First-principles data

Crystal  Symmetry  System  expt.  Functional  Remark  Total magnetic moment per atom [μ_B/atom]
TaCo2  Fd-3m  +1% biaxial strain in the (111) plane, other dimensions held  -  r2SCAN  -  1.01
NiCu9  P-6m2  [11-20] axis strained uniaxially by +2%  -  PBEsol  -  0.00
MnSnTa2O8  C2/m  +2.4% (100) biaxial strain, out-of-plane dimension fixed  -  PBEsol  -  0.42
V3MnAu4O12  Cm  -  -  r2SCAN  -  0.25
Li3FeN2  Ibam  [010] axis strained uniaxially by -2.4%  -  PBEsol  -  0.10
CrNbS4  Cmmm  [001] axis strained uniaxially by -1%  -  PBEsol  -  0.40
CrRuCuGa  P4mm  at a pressure of 12 GPa  -  r2SCAN  -  0.00
CoTiF6  Fm-3m  (001) plane strained biaxially by -1.5%  -  AM05  not the ground state  0.38
MnTe  F-43m  at a pressure of 3 GPa  -  PBEsol  -  2.28
CoNi  R-3m  -  CoNi (alloy, Fm-3m): saturation moment per atom = 1.235 μB (magnetic induction)  r2SCAN  -  1.25
Fe4Co2PtNi  C2/m  +2% biaxial strain in the (001) plane  -  PBE  -  1.86
Mn4Ir3RhSi4  Pm  [010] axis strained uniaxially by -2.4%  -  PBEsol  -  1.16